Computed values

Compound & Space group & System & Method & Remark & Result & experimental value \\
\hline
Nb1 Ta1 V1 & I4mm, no. 107 & - & PET-OMat-S (machine-learned potential) & without LO-TO splitting & highest zone-center phonon frequency 196 cm-1 & - \\
B2 PdCu & - & - & DFT (LDA) & - & density of states within about 0.2 eV of the Fermi level 0.993 states/eV per atom; mean Fermi velocity 3.091 10⁵ m/s; Drude plasma energy (mean over directions) 6.137 eV; resistivity times mean free path, ρλ (mean over directions) 8.412 10⁻¹⁶ Ω m² & - \\
Hg2 Mg1 Te6 Zn3 & P3m1, no. 156 & -3.6% [0001] uniaxial strain, lateral dimensions fixed & PET-OMAD-S+D3(BJ) (machine-learned potential) & without LO-TO splitting & highest zone-center phonon frequency 303 cm-1 & - \\
2H-WS2 & - & -4.5% axial strain in the [1-100] direction & rev-vdW-DF2 & - & energy relative to the unstrained cell 28.93 meV/atom; uniaxial stress, positive in tension -11.60 GPa & - \\
ordered AgGaSe0.5Te1.5 & C2, no. 5 & - & DFT-PBEsol & - & formation energy -0.26 eV/atom & - \\
Pb3 S2 Se2 Sn1 & Cmmm, no. 65 & - & DFT (r2SCAN) & - & volume 27.6 Å³/atom & - \\
ordered Cd0.25Mg0.75S0.75Se0.25 & R3m, no. 160 & - & DFT-PBEsol & without LO-TO splitting & highest zone-center phonon frequency 374 cm-1 & - \\
Ag1 Ti1 Zr2 & P4/mmm, no. 123 & - & DFT (r2SCAN) & - & elastic Debye temperature 310.2 K & - \\
Cu2Al & P-3m1 & - & r²SCAN+SOC & - & density of states within about 0.2 eV of the Fermi level 0.213 states/eV per atom & - \\
In3 Ta1 & I4/mmm, no. 139 & - & PET-OMat-S (machine-learned potential) & - & elastic constant C44 34.18 GPa; Poisson's ratio (Hill average) 0.299; longitudinal speed of sound in a polycrystal 3.703 km/s; transverse speed of sound in a polycrystal 1.983 km/s; elastic Debye temperature 237.5 K & - \\
La1 Li1 Rh1 Sb1 & F-43m, no. 216 & - & optB88-vdW & - & theoretical band gap 0.66 eV & - \\
C54 RuAl2 & - & -0.75% axial strain in the [010] direction & PBEsol+DMFT & - & theoretical band gap 0.00 eV & unstrained RuAl2 (Fddd): band gap = 0.3 eV (polycrystal, 95% dense, Arrhenius fit of resistivity above 500 K) \\
Hf2 N1 Pd1 & R-3m, no. 166 & - & PET-OMat-S (machine-learned potential) & - & elastic constant C44 54.45 GPa; Poisson's ratio (Hill average) 0.327; longitudinal speed of sound in a polycrystal 4.490 km/s; transverse speed of sound in a polycrystal 2.277 km/s; elastic Debye temperature 305.5 K & - \\
VRh7 & Fm-3m & - & GFN1-xTB (tight binding) & - & shear modulus (Hill average) 123.2 GPa; Young's modulus (Hill average) 305.2 GPa; elastic constant C11 326.2 GPa; elastic constant C12 128.9 GPa; elastic constant C44 143.0 GPa; Poisson's ratio (Hill average) 0.239 & - \\
HgZnSe2 & Cm & - & DFT (r2SCAN) & - & shortest distance from Hg to its first shell of neighbours 2.662 Å; longest distance from Hg to its first shell of neighbours 2.671 Å & - \\
Au1 Ir2 Zn3 & P4/mmm, no. 123 & - & DFT-PBEsol & - & lowest optical phonon at the zone centre (negative if imaginary) 77.82 cm⁻¹; resistivity from phonons at 300 K (in the basal plane) 6.697 μΩ cm; resistivity from phonons at 300 K (along c) 9.650 μΩ cm; electron-phonon coupling constant λ 0.184; electrons' mean free path at 300 K 19.01 nm & - \\